Calculated properties

| Formula | Space group | observed | Functional | Volume per atom [Å³/atom] |
|---|---|---|---|---|
| Cd6Hg2SeSTe6 | R3m | - | LDA | 31.3 |
| Ag3AlCo8Ta4 | I4/mmm, tetragonal | - | PBE | 13.5 |
| Ni4Fe | C2/m, monoclinic | - | MACE-MPA-0 (machine-learned potential) | 11.1 |
| NiFe3 | Fm-3m, cubic | - | PBEsol | 11.1 |
| damiaoite (In2Pt) | - | volume 21.37 Å³/atom (diffraction) | PBEsol | 21.6 |
| ZnCd3Te4 | P-43m | - | LDA | 31.9 |
| RbH2PO4 | P21/m | volume 13.58 Å³/atom (diffraction) | PBE | 14.1 |
| Zn3Mg2O5 | C2/m, monoclinic | - | rigid-ion Morse (force field) | 9.2 |
| ZnMgSiO4 | I2_12_12_1, orthorhombic | - | PBEsol | 11.3 |
| PdCo3 | Imm2, orthorhombic | - | MACE-MPA-0 (machine-learned potential) | 12.2 |
| Ni2HfSb | P6_3/mmc, hexagonal | - | PBEsol | 15.3 |
| D019 InTi3 | P6_3/mmc, hexagonal | - | PBE | 18.2 |